Calculated properties

Within PBEsol, 4BS (Pb5SO8) (+2% biaxial strain in the (001) plane) is found to have a strain energy of 2.238 meV atom⁻¹ and an average in-plane normal stress (+ tensile, − compressive) of 0.946 GPa.
Zn3SSeTe (Imm2) (-1.5% uniaxial strain along [010]) was studied in r²SCAN, where its cell volume per atom equals 23.3 A^3/atom.
CsMgP (P4/nmm) was studied in HSE06, where its density ρ equals 3.527 g/cc, its average nearest-neighbor distance ⟨dNN⟩ equals 2.955 Å, its a-axis lattice constant equals 4.508 Å, its length of lattice vector c equals 8.719 Å and its average Mg-site bond length (4 nearest neighbors) equals 2.640 Å.
ordered Rb0.25K1.75O (Imm2) was studied in LDA, where its electron band mass equals 0.32 m₀.
HgPb4S5 (R-3m) was studied in PBEsol, where its cell volume per atom equals 24.5 A^3/atom.
Cs2InH5 (P4/mmm) (+1% uniaxial strain along [110]) was studied in HSE06, where its cell volume per atom equals 22.4 A^3/atom.
Within PET-OMat-S+D3(BJ) (machine-learned potential), C14H8Hg2I4S6 (P-1) is found to have a cell volume per atom of 17.7 A^3/atom. In the lab, it shows a volume of 17.91 Å³/atom (100 K, diffraction).
Cs3K2AgSb2 (R-3m) (-2.4% biaxial strain in the (10-10) plane) was studied in PBEsol, where its cell volume per atom equals 38.8 A^3/atom.
Within HSE06, ordered In0.4Ga0.6P (Cm) (+2.4% uniaxial strain along [010]) is found to have a calculated direct gap Eg,dir of 1.926 eV, a strain energy of 4.581 meV atom⁻¹ and an axial stress under uniaxial loading (tensile positive) of 2.785 GPa. As measured, In0.4Ga0.6P (alloy, F-43m) has an optical gap of 1.85 eV (approximate, 3.5-4 nm film made by ion implantation on GaP(111), optical absorption).
Within rVV10, Al4AgCo3 (P3m1) is found to have a lowest q = 0 optical phonon frequency ν_opt (minus sign if imaginary) of 42.07 1/cm.
Within HSE06, VFeAs2 (Pmc21) is found to have a DOS within ~0.2 eV of EF of 0.233 states/eV per atom, a near-EF spin polarization of 29.25 % and a largest single-site spin moment (m_max) of 2.159 μ_B.
Within BEEF-vdW, Ba4SnF10 (I4/m) is found to have a calculated VBM–CBM gap of 4.92 eV.